{"formula": "RbAlTe2", "sg": "#15", "xc": "HSE06 hybrid DFT", "calculated smallest direct band-gap energy Eg,dir [eV]": 3.09, "calculated Eg (with SOC) [eV]": 2.63}
{"formula": "ZnBeSe2", "sg": "#31", "xc": "HSE06 hybrid DFT", "calculated smallest direct band-gap energy Eg,dir [eV]": 3.38, "calculated Eg (with SOC) [eV]": 3.30}
{"formula": "2H-tungsten(IV) telluride", "xc": "HSE06 hybrid DFT", "calculated smallest direct band-gap energy Eg,dir [eV]": 1.36, "calculated Eg (with SOC) [eV]": 0.97, "expt.": "WTe2 (1T' monolayer, Pmn21): band gap 0.06 eV (monolayer, film, doped, ARPES)"}
{"formula": "Pt2Br3F5", "sg": "#4", "xc": "HSE06 hybrid DFT", "calculated smallest direct band-gap energy Eg,dir [eV]": 2.60, "calculated Eg (with SOC) [eV]": 2.38}